{"formula": "CaInAlSe4", "sg": "I-4", "case": "-2% biaxial strain in the (100) plane", "xc": "HSE06", "c lattice constant [Å]": 9.312, "mass density [g cm⁻³]": 4.055, "⟨dNN⟩ [Å]": 2.482, "minimum distance from In to its nearest neighbors [Å]": 2.576, "largest In–ligand distance in the first coordination shell [Å]": 2.582, "out-of-plane strain normal to (100) [%]": 1.461}
{"formula": "hexagonal CdTe", "case": "(10-10)-plane biaxial strain: -0.8%", "xc": "r2SCAN", "c lattice constant [Å]": 7.536, "mass density [g cm⁻³]": 5.692, "⟨dNN⟩ [Å]": 2.831, "minimum distance from Cd to its nearest neighbors [Å]": 2.831, "largest Cd–ligand distance in the first coordination shell [Å]": 2.837, "out-of-plane strain normal to (10-10) [%]": 0.814, "experimental value": "unstrained CdTe (hexagonal, P63mc): a = 4.57, c = 7.47 Å; unstrained CdTe (wurtzite, P63mc): density 5.9 g/cm³ (300 K)"}
{"formula": "Hf2Ni2Au", "sg": "P4/mbm", "case": "-2% biaxial strain in the (100) plane", "xc": "r2SCAN", "c lattice constant [Å]": 3.202, "mass density [g cm⁻³]": 14.40, "⟨dNN⟩ [Å]": 2.546, "minimum distance from Au to its nearest neighbors [Å]": 2.704, "largest Au–ligand distance in the first coordination shell [Å]": 3.202, "out-of-plane strain normal to (100) [%]": 1.817}
{"formula": "SnMnLi2Se4", "sg": "No. 82", "case": "(110)-plane biaxial strain: +3%", "xc": "r2SCAN", "c lattice constant [Å]": 11.86, "mass density [g cm⁻³]": 3.959, "⟨dNN⟩ [Å]": 2.558, "minimum distance from Li to its nearest neighbors [Å]": 2.569, "largest Li–ligand distance in the first coordination shell [Å]": 2.655, "out-of-plane strain normal to (110) [%]": -2.476, "experimental value": "unstrained SnMnLi2Se4 (orthorhombic): density 4.126 g/cm³ (calculated from X-ray cell)"}
{"formula": "chalcopyrite CdGeAs2", "case": "(100)-plane biaxial strain: -2.4%", "xc": "r2SCAN", "c lattice constant [Å]": 11.04, "mass density [g cm⁻³]": 5.629, "⟨dNN⟩ [Å]": 2.477, "minimum distance from Cd to its nearest neighbors [Å]": 2.632, "largest Cd–ligand distance in the first coordination shell [Å]": 2.636, "out-of-plane strain normal to (100) [%]": 2.462, "experimental value": "unstrained CdGeAs2 (chalcopyrite, I-42d): density 5.6 g/cm³ (pycnometric); unstrained CdGeAs2 (tetragonal, I-42d): a = 5.943, c = 11.217 Å"}
{"formula": "Ir2Al3", "sg": "I4/mmm", "xc": "r2SCAN", "remark": "doubtful: two programs disagree under PBEsol", "c lattice constant [Å]": 13.92}
{"formula": "RbPbCl3", "sg": "R-3", "case": "-0.8% biaxial strain in the (11-20) plane", "xc": "HSE06", "c lattice constant [Å]": 21.24, "mass density [g cm⁻³]": 3.586, "⟨dNN⟩ [Å]": 2.925, "minimum distance from Rb to its nearest neighbors [Å]": 3.249, "largest Rb–ligand distance in the first coordination shell [Å]": 3.381, "out-of-plane strain normal to (11-20) [%]": 0.861}
{"formula": "NbRu2Al", "sg": "P4/mmm", "case": "-1% biaxial strain in the (100) plane", "xc": "r2SCAN", "c lattice constant [Å]": 6.010, "mass density [g cm⁻³]": 9.278, "⟨dNN⟩ [Å]": 2.646, "minimum distance from Al to its nearest neighbors [Å]": 2.636, "largest Al–ligand distance in the first coordination shell [Å]": 2.636, "out-of-plane strain normal to (100) [%]": 0.749}
{"formula": "Au7PtZr", "sg": "No. 44", "xc": "r2SCAN", "remark": "doubtful: two programs disagree under PBEsol", "c lattice constant [Å]": 8.807}
{"formula": "PbZnSSe", "sg": "No. 160", "xc": "PBEsol", "remark": "doubtful", "c lattice constant [Å]": 20.10}
{"formula": "WMn3O6", "sg": "No. 148", "case": "-1% strain applied along the [11-20] axis", "xc": "r2SCAN", "remark": "not the ground state", "c lattice constant [Å]": 10.49, "mass density [g cm⁻³]": 6.243, "⟨dNN⟩ [Å]": 1.971, "minimum distance from O to its nearest neighbors [Å]": 1.930, "largest O–ligand distance in the first coordination shell [Å]": 2.368, "average strain perpendicular to the loading direction [%]": 0.409, "experimental value": "unstrained WMn3O6 (R-3): a = 8.893, c = 10.478 Å (diffraction)"}
{"formula": "AlPdMg2", "sg": "No. 123", "case": "-3.6% strain applied along the [100] axis", "xc": "r2SCAN", "c lattice constant [Å]": 4.148, "mass density [g cm⁻³]": 4.516, "⟨dNN⟩ [Å]": 2.842, "minimum distance from Pd to its nearest neighbors [Å]": 2.842, "largest Pd–ligand distance in the first coordination shell [Å]": 2.925, "average strain perpendicular to the loading direction [%]": 1.610}
{"formula": "LiSc2Mg2", "sg": "No. 139", "case": "(100)-plane biaxial strain: +3%", "xc": "r2SCAN", "c lattice constant [Å]": 19.16, "mass density [g cm⁻³]": 2.099, "⟨dNN⟩ [Å]": 3.046, "minimum distance from Sc to its nearest neighbors [Å]": 3.003, "largest Sc–ligand distance in the first coordination shell [Å]": 3.563, "out-of-plane strain normal to (100) [%]": -2.609}
{"formula": "Ti3Sr2BaO9", "sg": "No. 123", "case": "(100)-plane biaxial strain: +3%", "xc": "PBEsol", "c lattice constant [Å]": 12.12, "mass density [g cm⁻³]": 5.282, "⟨dNN⟩ [Å]": 2.130, "minimum distance from Ba to its nearest neighbors [Å]": 2.792, "largest Ba–ligand distance in the first coordination shell [Å]": 2.899, "out-of-plane strain normal to (100) [%]": -1.715}
{"formula": "Ruddlesden–Popper Ti2Sr3O7", "case": "(100)-plane biaxial strain: +1.5%", "xc": "HSE06", "c lattice constant [Å]": 20.62, "mass density [g cm⁻³]": 4.962, "⟨dNN⟩ [Å]": 2.123, "minimum distance from Sr to its nearest neighbors [Å]": 2.556, "largest Sr–ligand distance in the first coordination shell [Å]": 2.798, "out-of-plane strain normal to (100) [%]": -0.844, "experimental value": "unstrained Ti2Sr3O7 (I4/mmm): a = 3.899, c = 20.31 Å (X-ray and neutron powder diffraction)"}
{"formula": "Al3Ga3In2As8", "sg": "No. 156", "case": "(10-10)-plane biaxial strain: -1.6%", "xc": "HSE06", "c lattice constant [Å]": 26.46, "mass density [g cm⁻³]": 4.908, "⟨dNN⟩ [Å]": 2.456, "minimum distance from Al to its nearest neighbors [Å]": 2.444, "largest Al–ligand distance in the first coordination shell [Å]": 2.480}
{"formula": "NiCo3Ge3Si", "sg": "R3", "case": "-1.6% biaxial strain in the (10-10) plane", "xc": "r2SCAN", "c lattice constant [Å]": 7.732, "mass density [g cm⁻³]": 8.663, "⟨dNN⟩ [Å]": 2.333, "minimum distance from Ge to its nearest neighbors [Å]": 2.344, "largest Ge–ligand distance in the first coordination shell [Å]": 2.881, "out-of-plane strain normal to (10-10) [%]": 1.350}
{"formula": "Cu6Pd2AuPt3", "sg": "No. 107", "case": "(100)-plane biaxial strain: +3%", "xc": "r2SCAN", "c lattice constant [Å]": 21.35, "mass density [g cm⁻³]": 13.73, "⟨dNN⟩ [Å]": 2.600, "minimum distance from Cu to its nearest neighbors [Å]": 2.591, "largest Cu–ligand distance in the first coordination shell [Å]": 2.796, "out-of-plane strain normal to (100) [%]": -3.768}
{"formula": "RbKCl2F12", "sg": "R-3", "case": "-2% biaxial strain in the (11-20) plane", "xc": "HSE06", "c lattice constant [Å]": 14.51, "mass density [g cm⁻³]": 2.888, "⟨dNN⟩ [Å]": 1.912, "minimum distance from F to its nearest neighbors [Å]": 1.760, "largest F–ligand distance in the first coordination shell [Å]": 1.786}
{"formula": "ZnIr4Sc3", "sg": "No. 166", "xc": "PBEsol", "remark": "doubtful", "c lattice constant [Å]": 21.71}
{"formula": "CO2", "sg": "P42/mnm", "case": "at 0.5 GPa", "xc": "r²SCAN+D3(BJ)", "c lattice constant [Å]": 4.592, "mass density [g cm⁻³]": 1.828, "⟨dNN⟩ [Å]": 1.160, "experimental value": "CO2 (dry ice, Pa-3) at ambient pressure: density 1.56 g/cm³"}
{"formula": "NbBiSn2O6", "sg": "No. 146", "case": "+4.5% strain applied along the [11-20] axis", "xc": "r²SCAN+rVV10", "c lattice constant [Å]": 19.28, "mass density [g cm⁻³]": 5.983, "⟨dNN⟩ [Å]": 2.062, "minimum distance from O to its nearest neighbors [Å]": 1.979, "largest O–ligand distance in the first coordination shell [Å]": 2.388, "average strain perpendicular to the loading direction [%]": -1.886}
{"formula": "InGa2", "sg": "I4/mmm", "case": "+1% uniaxial strain along [100]", "xc": "r2SCAN", "c lattice constant [Å]": 12.56, "mass density [g cm⁻³]": 6.762, "⟨dNN⟩ [Å]": 2.951, "minimum distance from In to its nearest neighbors [Å]": 3.133, "largest In–ligand distance in the first coordination shell [Å]": 3.172}
{"formula": "Tl2O6BrCl", "sg": "No. 160", "xc": "HSE06", "remark": "doubtful: two programs disagree under PBEsol", "c lattice constant [Å]": 17.70}
{"formula": "GaInSc2O6", "sg": "No. 146", "case": "+1.5% strain applied along the [11-20] axis", "xc": "r2SCAN", "c lattice constant [Å]": 14.15, "mass density [g cm⁻³]": 5.312, "⟨dNN⟩ [Å]": 2.030, "minimum distance from Sc to its nearest neighbors [Å]": 2.055, "largest Sc–ligand distance in the first coordination shell [Å]": 2.212, "average strain perpendicular to the loading direction [%]": -0.502}
{"formula": "O", "sg": "No. 92", "case": "under 2 GPa pressure", "xc": "rVV10", "c lattice constant [Å]": 8.455, "mass density [g cm⁻³]": 1.854, "experimental value": "O2 (solid) at ambient pressure: density 1.4 g/cm³"}
{"formula": "SnO", "sg": "No. 87", "case": "(100)-plane biaxial strain: +2.4%", "xc": "r²SCAN+rVV10", "c lattice constant [Å]": 3.338, "mass density [g cm⁻³]": 5.174, "⟨dNN⟩ [Å]": 2.101, "minimum distance from O to its nearest neighbors [Å]": 2.099, "largest O–ligand distance in the first coordination shell [Å]": 2.141, "out-of-plane strain normal to (100) [%]": -3.001, "experimental value": "unstrained SnO (cubic or tetragonal): density 6.446 g/cm³"}
{"formula": "cinnabar-type HgO", "case": "(10-10)-plane biaxial strain: +0.75%", "xc": "HSE06+D3", "c lattice constant [Å]": 8.917, "mass density [g cm⁻³]": 10.32, "⟨dNN⟩ [Å]": 2.030, "minimum distance from Hg to its nearest neighbors [Å]": 2.030, "largest Hg–ligand distance in the first coordination shell [Å]": 2.030, "out-of-plane strain normal to (10-10) [%]": -0.538, "experimental value": "unstrained HgO (trigonal, P3121): a = 3.577, c = 8.681 Å, density 11.14 g/cm³"}
{"formula": "ZnV8", "sg": "No. 139", "case": "+0.5% strain applied along the [100] axis", "xc": "r2SCAN", "c lattice constant [Å]": 3.087, "mass density [g cm⁻³]": 6.523, "⟨dNN⟩ [Å]": 2.560, "minimum distance from Zn to its nearest neighbors [Å]": 2.631, "largest Zn–ligand distance in the first coordination shell [Å]": 3.087, "average strain perpendicular to the loading direction [%]": -0.258}
{"formula": "PdMnN2", "sg": "No. 122", "case": "-2.4% strain applied along the [100] axis", "xc": "r2SCAN", "c lattice constant [Å]": 8.531, "mass density [g cm⁻³]": 7.102, "⟨dNN⟩ [Å]": 1.851, "minimum distance from N to its nearest neighbors [Å]": 1.764, "largest N–ligand distance in the first coordination shell [Å]": 1.781, "average strain perpendicular to the loading direction [%]": 1.106}
{"formula": "AgPd2RhMg4", "sg": "No. 166", "case": "(11-20)-plane biaxial strain: +1.5%", "xc": "r2SCAN", "c lattice constant [Å]": 22.28, "mass density [g cm⁻³]": 6.686, "⟨dNN⟩ [Å]": 2.703, "minimum distance from Ag to its nearest neighbors [Å]": 2.773, "largest Ag–ligand distance in the first coordination shell [Å]": 3.209, "out-of-plane strain normal to (11-20) [%]": -1.257}
{"formula": "tetragonal RuSrO3", "sg": "No. 140", "case": "(100)-plane biaxial strain: -1.2%", "xc": "r2SCAN", "c lattice constant [Å]": 7.897, "mass density [g cm⁻³]": 6.531, "⟨dNN⟩ [Å]": 2.092, "minimum distance from Sr to its nearest neighbors [Å]": 2.552, "largest Sr–ligand distance in the first coordination shell [Å]": 3.022, "out-of-plane strain normal to (100) [%]": 1.150, "experimental value": "unstrained RuSrO3 (orthorhombic, Pnma): density 6.484 g/cm³"}